AgSnGaF6 [P312], at 5 GPa by GGA-PBEsol (remark: without LO-TO splitting) => top optical phonon 517 cm-1
ordered Ba0.5Sr0.5Zn2 [P6/mmm, no. 191] by PET-OMat-S (machine-learned potential) (remark: without LO-TO splitting) => top optical phonon 138 cm-1
gamma-titanium aluminide [P4/mmm, no. 123], applied [001]–[110] shear of +2.4% by HSE06 (remark: without LO-TO splitting) => top optical phonon 306 cm-1
LaCr2Si2C [P4/mmm, no. 123], uniaxial strain ε = -1% along [001] by GGA-PBEsol (remark: without LO-TO splitting) => top optical phonon 543 cm-1
Pt4Te4SSe3 [Cm] by rVV10 (remark: without LO-TO splitting) => top optical phonon 262 cm-1
LiAuSi2 [P-6m2] by LDA (remark: without LO-TO splitting) => top optical phonon 666 cm-1
ordered Ga0.5Al0.5N [R3m, no. 160] by PET-OMat-S (machine-learned potential) (remark: without LO-TO splitting) => top optical phonon 769 cm-1
NaO [Cmce] by GGA-PBEsol (remark: without LO-TO splitting) => top optical phonon 862 cm-1; vs observed: NaO (P-62m): highest zone-centre phonon 794 cm⁻¹ (powder, Raman)
BaRhGa3 [I4mm] by GGA-PBEsol (remark: without LO-TO splitting) => top optical phonon 198 cm-1
ordered Cd0.25Zn0.75S0.75Se0.25 [R3m, no. 160] by GGA-PBEsol (remark: without LO-TO splitting) => top optical phonon 335 cm-1
NaBrCl2 [R-3m, no. 166] by r²SCAN (remark: doubtful: it relaxed to a cell whose proportions differ from the given one's by over 8%; without LO-TO splitting) => top optical phonon 278 cm-1
WPtCu [P4/nmm], +2% biaxial strain in the (110) plane, other dimensions held by GGA-PBEsol (remark: without LO-TO splitting) => top optical phonon 207 cm-1
In3Ga3AlP7 [R3m, no. 160] by GGA-PBEsol (remark: without LO-TO splitting) => top optical phonon 446 cm-1
Y2ZnAl3 [P3m1] by PET-OMAD-S (machine-learned potential) (remark: without LO-TO splitting) => top optical phonon 360 cm-1
MoAu3Zn2 [P4/mmm, no. 123] by GGA-PBEsol (remark: without LO-TO splitting) => top optical phonon 193 cm-1
AuO [P42/mmc, no. 131] by vdW-DF (remark: without LO-TO splitting) => top optical phonon 395 cm-1
ordered Cd0.4Zn0.6Te [I-4m2, no. 119] by GGA-PBEsol (remark: without LO-TO splitting) => top optical phonon 190 cm-1
TiPt4Al [Cmmm, no. 65], (001) in-plane biaxial strain of +1% by HSE06 (remark: without LO-TO splitting) => top optical phonon 369 cm-1
YHf2Al6 [P6/mmm, no. 191] by HISS (remark: without LO-TO splitting) => top optical phonon 442 cm-1
Mg2AgGaTe4 [I-42m], +4.5% uniaxial strain along [001], other dimensions held by PET-OMAD-S (machine-learned potential) (remark: without LO-TO splitting) => top optical phonon 245 cm-1
Heusler Co2FeSi, (001) in-plane biaxial strain of +2.25% by PET-OMat-S (machine-learned potential) (remark: without LO-TO splitting) => top optical phonon 300 cm-1
ZnHg3Te4 [P-43m] by SG4 (remark: without LO-TO splitting) => top optical phonon 167 cm-1
MgZrNi4 [F-43m, no. 216] by HSE06 (remark: without LO-TO splitting) => top optical phonon 355 cm-1
CaZnF5 [C2/c, no. 15] by GGA-PBEsol (remark: without LO-TO splitting) => top optical phonon 555 cm-1
Zr3S2Se4 [P-3m1, no. 164] by rVV10 (remark: without LO-TO splitting) => top optical phonon 306 cm-1
Cu2ZnSnSe4 [I-42m], +2% biaxial strain in the (110) plane by PET-OMAD-S (machine-learned potential) (remark: without LO-TO splitting) => top optical phonon 216 cm-1; vs observed: unstrained Cu2ZnSnSe4 (I-4): highest zone-centre phonon 236 cm⁻¹ (powder, Raman)
K2BeGeCl6 [R3, no. 146] by GGA-PBEsol (remark: without LO-TO splitting) => top optical phonon 719 cm-1
La3RuZn2 [P4/mmm], -2.4% biaxial strain in the (001) plane by GGA-PBEsol (remark: without LO-TO splitting) => top optical phonon 137 cm-1
ordered In0.25Ga0.75Te0.75Se0.25 [P3m1, no. 156], (0001) in-plane biaxial strain of -0.75% by PET-OMat-S+D3(BJ) (machine-learned potential) (remark: without LO-TO splitting) => top optical phonon 280 cm-1
Zn3CdBi2P2N8 [P1] by r²SCAN (remark: without LO-TO splitting) => top optical phonon 934 cm-1
Ba3MoO6 [C2/m] by MACE-MPA-0 (machine-learned potential) (remark: without LO-TO splitting) => top optical phonon 715 cm-1
TiZrSSe3 [P3m1], on the lattice of TiMoSSe3 by rVV10 (remark: without LO-TO splitting) => top optical phonon 359 cm-1